Calculated properties

DFT-LDA predicts that V$_2$N (P4$_2$/mnm, tetragonal) has a volume of 10 Å³/atom.
GGA-PBEsol gives orthorhombic CaCl$_2$ (Pnnm, orthorhombic) (remark: without LO-TO splitting) a top optical phonon of 246 cm-1.
GGA-PBEsol gives TaYO$_4$ (P2$_1$, monoclinic) ((001) plane strained biaxially by +2.4%, remaining dimensions unchanged) a mean distance to the nearest neighbour of 2.047 Å, a shortest distance from Y to its first shell of neighbours of 2.195 Å and a longest distance from Y to its first shell of neighbours of 2.471 Å.
GGA-PBE gives Tl$_2$MgC$_2$ (P$\bar{3}$m1, trigonal) an energy of formation of 1.3 eV/atom.
MS2 gives Sn$_3$Zn (P6$_3$/mmc, hexagonal) an energy of formation of 0.1 eV/atom.
GGA-PBE predicts that GaAl$_5$P$_6$ (P31m, trigonal) has a lattice constant a of 6.732 Å, a lattice constant c of 6.386 Å, a density of 2.587 g/cm³ and a mean distance to the nearest neighbour of 2.382 Å.
PW91 predicts that AlMnLa$_2$O$_6$ (P4/mmm, tetragonal) (remark: doubtful) has a net moment of 0.3 μB/atom.
HSE06@PBE gives YAl7N8 (P3m1) a computed smallest direct gap of 3.946 eV.
DFT-LDA gives TaPt2Se4Te2 (C2/m) (on the lattice of VPt2Se4Te2) a density of states within about 0.2 eV of the Fermi level of 0.659 states/eV per atom.
PET-OMAD-S (machine-learned potential) predicts that PtTiSi (Pnma, orthorhombic) has a lowest optical phonon at the zone centre (negative if imaginary) of 78.77 cm⁻¹.
Experimentally, unstrained MoP (P-6m2) has a volume of 14.35 Å³/atom (diffraction). GGA-PBEsol predicts that MoP (P6$_3$/mmc, hexagonal) (under biaxial strain of +3% in the (0001) plane) has a volume of 15 Å³/atom.
GGA-PBE gives AlBi3N4 (P-43m, No. 215) (on the lattice of Y3AlN4) a mean distance to the nearest neighbour of 2.038 Å and a mean distance from the Bi site to its 4 nearest neighbours of 2.318 Å.
r²SCAN predicts that Pb$_6$SSe$_3$Te$_2$ (P3m1, trigonal) has a computed smallest direct gap of 0.721 eV.
GGA-PBE predicts that TiSnBa$_2$O$_6$ (P4mm, tetragonal) has a volume of 14 Å³/atom.
DFT-LDA gives ordered WSe$_{1.5}$Te$_{0.5}$ (P3m1, trigonal) (ordered P3m1 structure with 6% unlike-atom pairs) a computed band gap of 0.7 eV.
Measurements on FeMnB2 (alloy, Pnma) find a saturation moment per atom of 0.6816 μB (magnetometry). GGA-PBEsol gives FeMnB$_2$ (P2$_1$/m, monoclinic) a net moment of 0.8 μB/atom.
GGA-PBEsol predicts that ordered Cd$_{0.2}$Zn$_{0.8}$S (R3m, rhombohedral) has a hole mass (harmonic mean over directions) of 0.481 m_e.
HSE gives a sheet of HfSeTe (+2.4% biaxial strain in its plane) an electron affinity of 4.8 eV.
PW91 gives NiCoSi$_4$ (I4$_1$/amd, tetragonal) a density of states within about 0.4 eV of the Fermi level of 0.189 states/eV per atom.
GGA-PBE gives B2 IrAl (Pm-3m) (at 8 GPa) a Drude plasma energy (mean over directions) of 4.390 eV and a resistivity times mean free path, ρλ (mean over directions) of 23.05 10⁻¹⁶ Ω m².
PET-OMat-S (machine-learned potential) gives MnNbBi2 (P-3m1) a bulk modulus of 55 GPa.
PW91 gives MnFe3 (P4/mmm) a density of states within about 0.2 eV of the Fermi level of 0.927 states/eV per atom, a mean Fermi velocity of 2.619 10⁵ m/s, a spin polarisation near the Fermi level of 42.27 % and a largest spin moment on one atom of 2.366 μB.
Measurements on TiBaO3 (P4mm) find a band gap of 3.3 eV (perovskite, approximate). PBE+U predicts that tetragonal TiBaO$_3$ has a computed band gap of 2.2 eV.
GGA-PBEsol predicts that AgK$_5$S$_3$ (P$\bar{6}$2m, hexagonal) (under biaxial strain of -1.5% in the (0001) plane) has a strain normal to the (0001) plane of 0.027 %.
optB88-vdW gives HfSi$_4$C$_5$ (P3m1, trigonal) (remark: doubtful: it includes the strain energy of another functional's geometry) an energy of formation of -0.2 eV/atom.
rev-vdW-DF2 gives ordered VW$_{0.5}$Mo$_{0.5}$Te$_4$ (P$\bar{6}$m2, hexagonal) a volume of 25 Å³/atom.
MACE-MPA-0 (machine-learned potential) predicts that MoRu (P-6m2) has a volume of 15 Å³/atom.
GGA-PBEsol gives Zr$_2$MgO$_5$ (Cmcm, orthorhombic) (under biaxial strain of -1.5% in the (001) plane) a lattice constant a of 3.905 Å, a lattice constant b of 10.20 Å, a lattice constant c of 10.54 Å, a density of 4.535 g/cm³, a mean distance to the nearest neighbour of 2.007 Å and a shortest distance from Mg to its first shell of neighbours of 1.998 Å.
DFT-LDA predicts that SnInLi$_2$ (Fm$\bar{3}$m, cubic) (under 8 GPa) (remark: doubtful) has a mean Fermi velocity of 11.93 10⁵ m/s.
PET-OMat-S (machine-learned potential) gives ordered AlAs$_{0.5}$Sb$_{0.5}$ (C222, orthorhombic) (-4.5% strain applied along the [100] axis) an energy relative to the unstrained cell of 9.973 meV/atom and a uniaxial stress, positive in tension of -2.508 GPa.
PET-MAD-S 1.6 (machine-learned potential) predicts that Cd3SeTe2 (Imm2) has a lowest optical phonon at the zone centre (negative if imaginary) of 31.53 cm⁻¹.
PET-MAD-S 1.6 (machine-learned potential) predicts that CsAu (Pm$\bar{3}$m, cubic) (remark: without LO-TO splitting) has a top optical phonon of 58 cm-1.